Simulation summary

* Al3B4N7 (R3m), at 10 gigapascals: hybrid DFT (HSE06) theoretical band gap 4.36 eV
* intermetallic Au3Ag4 (Immm), uniaxially strained by +3.6% along [010], zero transverse strain: HSEsol theoretical band gap 0.00 eV
* calcium lead gallium oxide (CaPb3Ga4O10) (P1): evGW@r2SCAN theoretical band gap 3.20 eV
* Ca3ZnO4 (Cmmm), -2.4% uniaxial strain along [001]: DFT (PBEsol) theoretical band gap 2.96 eV
* Na2TlInBr4 (P2/m): evGW@r2SCAN theoretical band gap 4.42 eV
* Ta10NbV (C2/m): vdW-DF3-opt1 theoretical band gap 0.00 eV
* LaAlB2O6 (R-3): HSE12 theoretical band gap 7.64 eV
* ordered CdS0.8Se0.2 (Cm): TASK theoretical band gap 2.35 eV
* tungsten molybdenum tin germanide (W3Mo3SnGe) (R3): DFT (r2SCAN) theoretical band gap 0.00 eV
* BaYBS4 (C2/m), lattice fixed to that of BaBiBS4: DFT (PBEsol) theoretical band gap 1.55 eV
* PbZn3SeTe3 (Pmm2), lattice fixed to that of PbCd3SeTe3: hybrid DFT (HSE06) theoretical band gap 1.48 eV
* intermetallic Rh3Cd (P63/mmc): hybrid DFT (HSE06) theoretical band gap 0.00 eV
* platinum zinc boride (Pt2ZnB) (Imma): HSE12s theoretical band gap 0.00 eV
* In5GaAs3PSb2 (P1), under biaxial strain of -2.4% in the (010) plane: r2SCAN+D3(BJ)-ATM theoretical band gap 0.17 eV
* lithium hafnium bromide (Li2HfBr6) (P-31m): DD-r2SCANH theoretical band gap 5.80 eV
* calcium magnesium oxide (Ca2MgO3) (P-3m1): PBE0 theoretical band gap 6.47 eV
* Na2AgAsS4 (I-4): hybrid DFT (HSE06) theoretical band gap 2.39 eV
* intermetallic Sc4PdNi2Cu (R-3m): r2SCAN+rVV10 theoretical band gap 0.00 eV
* Ba4Ge3O10 (I4/mmm): DFT (LDA) theoretical band gap 0.44 eV
* ZrZnGa (F-43m): vdW-DF-cx theoretical band gap 0.00 eV
* Co2As2O7 (C2/m), at 15 gigapascals: LDA+U theoretical band gap 1.48 eV
* CsCaBrCl2 (P4/mbm): evGW0@r2SCAN theoretical band gap 8.01 eV
* ordered Si0.5Ge0.5 (P-3m1), under biaxial strain of -0.75% in the (0001) plane: hybrid DFT (HSE06) theoretical band gap 0.72 eV; vs lab value: Si0.5Ge0.5 (alloy, amorphous): optical gap = 1.45 eV (film, hydrogenated a-Si,Ge:H, about 50 at.% Ge, glow discharge, Tauc plot)
* intermetallic TaTiMo2 (Cmmm), lattice fixed to that of TaWMo2: optB88-vdW theoretical band gap 0.00 eV
* SrAl2S2Se2 (Cccm): HSE12s theoretical band gap 4.43 eV
* hafnium antimonide (Hf3Sb) (Pm-3n), lattice fixed to that of Ti3Sb: DFT (r2SCAN) theoretical band gap 0.00 eV
* NaLaTe2 (R3m): hybrid DFT (HSE06) theoretical band gap 2.03 eV
* Ca4Mn4Sn3Ge (I4mm), on the lattice of Sr4Mn4Sn3Ge: hybrid DFT (HSE06) theoretical band gap 0.00 eV
* ZrCuSi2 (P4/nmm), on the lattice of ZrCuGe2: mBEEF theoretical band gap 0.00 eV
* strontium aluminum nitride (SrAlN) (P4/nmm): hybrid DFT (HSE06) theoretical band gap 0.00 eV
* ScPt2Cu (I4/mmm): vdW-DF-cx theoretical band gap 0.00 eV
* ordered Cd0.25Zn0.75Se (P-4m2), under biaxial strain of +1.5% in the (110) plane: GLLB-SC theoretical band gap 1.71 eV; vs lab value: Cd0.25Zn0.75Se (alloy, F-43m): band gap = 2.46 eV (film, 15 K, photoluminescence)